DFT results

Q: What does HSE06 give for SrZrN₂ (R3̄m)?
A: The cell volume per atom is 14.5 Å3/atom.

Task: estimate the SCAN+rVV10 result for Y₂Pt₄PbGe (P3̄m1) (SL with (m, n) = (1, 1)).
Answer: density of electronic states g(E) within roughly 0.4 eV on either side of the Fermi level 0.429 states/eV per atom

Task: estimate the MACE-MPA-0 (machine-learned potential) result for LaBrClI (Pm) (1 + 1 superlattice).
Answer: ΔHf -2.16 eV/atom

Task: estimate the PBEsol result for NbIn (R3̄m).
Answer: ΔHf 0.24 eV/atom

Task: estimate the MACE-MPA-0 (machine-learned potential) result for CuNiO₂ (Pmmm) (SL with (m, n) = (1, 1)) (remark: doubtful: it relaxed to a cell whose proportions differ from the given one's by over 8%).
Answer: cell volume per atom 10.9 Å3/atom

Q: What does r²SCAN give for HfNbSi (Ima2)?
A: The cell volume per atom is 17.3 Å3/atom.

Q: What does r²SCAN give for Ba3STeSe (P2/c) (2 + 2 superlattice)?
A: The cell volume per atom is 37.8 Å3/atom.

Task: estimate the N12 result for NiAs-type TiS.
Answer: cell volume per atom 13.9 Å3/atom
In experiments on TiS (P63/mmc), the volume is 15.18 Å³/atom (diffraction).